Computed values

SevenNet-l3i5 (machine-learned potential) predicts that defect chalcopyrite CdGa2Se4 (space group I-4) (-0.5% biaxial strain in the (001) plane) has a strain energy Es of 0.151 meV/atom and an average in-plane stress (tensile positive) of -0.179 GPa.
r2SCAN meta-GGA predicts that GeSi7 (space group Pmm2, No. 25) has a calculated direct gap Eg,dir of 0.869 eV.
PET-OMAD-S (machine-learned potential) gives YIn2Cu3O6 (space group C2/m, No. 12) (under uniaxial strain of +2.4% in the [001] direction, other dimensions fixed) a strain energy Es of 6.805 meV/atom and a uniaxial stress (tension positive) of 6.332 GPa.
MACE-MPA-0 (machine-learned potential) predicts that Ag4Pd (space group Ccce, No. 68) has a heat of formation of 0.21 eV atom⁻¹.
DFT (PBE) gives LaFeO3 (space group Pm-3m, No. 221) an average DOS within approximately ±0.2 eV of the Fermi level of 0.469 states/eV per atom, a spin polarization P close to the Fermi level of -61.97 % and a highest spin moment of any atom of 2.314 μ_B. Experiment gives LaFeO3 (orthorhombic perovskite, Pnma) an ordered moment of 4.6 μB (for Fe).
DFT (PBEsol) gives SnC (space group P63mc) a ρ_calc of 6.782 g/cm3, a ⟨dNN⟩ of 2.181 angstrom, an a of 3.562 angstrom, a cell parameter along the c axis of 11.65 angstrom and a mean bond length between the Sn site and its 4 nearest neighbours of 2.182 angstrom.
SCAN gives PtNiGeSi (space group P21) (-0.75% uniaxial strain along [100]) an average DOS within approximately ±0.2 eV of the Fermi level of 0.409 states/eV per atom.
BLYP predicts that ε-Ag3Sn (space group Pmmn) has a V/N of 21.2 Å³ per atom. Experimentally, Ag3Sn (Pmmn) has a volume of 18.49 Å³/atom (diffraction).
DFT (PBE) gives Sc5AlN6 (space group C2/m, No. 12) ((001) in-plane biaxial strain of -1%) a V/N of 10.9 Å³ per atom.
LDA (VWN) gives InTaO2S2 (space group Cmmm, No. 65) (remark: doubtful) an average DOS within approximately ±0.2 eV of the Fermi level of 0.198 states/eV per atom.
r2SCAN meta-GGA gives trigonal Mg3Sb2 a calculated direct gap Eg,dir of 1.750 eV.
DFT (PBE) predicts that TaNbMoSi6 (space group P2) has an average DOS within approximately ±0.2 eV of the Fermi level of 0.317 states/eV per atom.
DFT-LDA gives GaAlP2 (space group P-4m2, No. 115) a heat of formation of -0.50 eV atom⁻¹.
DFT (PBE) predicts that cubic BaTiO3 (+5.4% [110]/[001] shear strain) has a strain energy Es of 14.00 meV/atom and a shear stress τ of 6.378 GPa.
GW (G₀W₀@PBE) predicts that HfZrTiSiO8 (space group I-4m2, No. 119) (ε_biax = +2% in the (110) plane, all other strains zero) has a calculated electronic band gap of 5.60 eV.
rev-vdW-DF2 predicts that WMoTe4 (space group P-6m2, No. 187) ((0001) in-plane biaxial strain of +1.5%) has an a of 3.588 angstrom, a cell parameter along the c axis of 13.98 angstrom, a ρ_calc of 8.419 g/cm3, a ⟨dNN⟩ of 2.744 angstrom, a minimum first-shell coordination distance d_min of W of 2.746 angstrom and a longest W–X distance (X = first-shell neighbor) of 2.746 angstrom.
PET-MAD-S 1.6 (machine-learned potential) predicts that Hf5Nb3 (space group Pm) (at 5 GPa) has a V/N of 19.8 Å³ per atom.
DFT (PBEsol) gives In2AlN2As (space group Imm2, No. 44) a V/N of 17.1 Å³ per atom.
DFT (PBEsol) predicts that ScB4As5 (space group R3m, No. 160) has a V/N of 15.4 Å³ per atom.
PET-OMat-S+D3(BJ) (machine-learned potential) predicts that rock-salt YbSe (space group Fm-3m) (+3% biaxial strain in the (001) plane, other dimensions held) has a strain energy Es of 27.33 meV/atom and an average in-plane stress (tensile positive) of 6.137 GPa.
BLYP gives ZrTaTi2Si4 (space group Pmmm) an average DOS within approximately ±0.2 eV of the Fermi level of 0.528 states/eV per atom.
optB88-vdW predicts that TiS2 (space group P63mc) has an elastic stiffness constant C33 of 47.22 GPa and an elastic stiffness constant C44 of 7.46 GPa.
PBE+D3 predicts that MgHgS2 (space group R3m, No. 160) ([11-20] axis strained uniaxially by -1.6%) has a calculated electronic band gap of 0.89 eV.
DFT-LDA gives HfSiO4 (space group I-4m2, No. 119) ((001) in-plane biaxial strain of -1.5%) a static εr of 10.9. Measurements on unstrained HfSiO4 (amorphous) find a static permittivity of 11.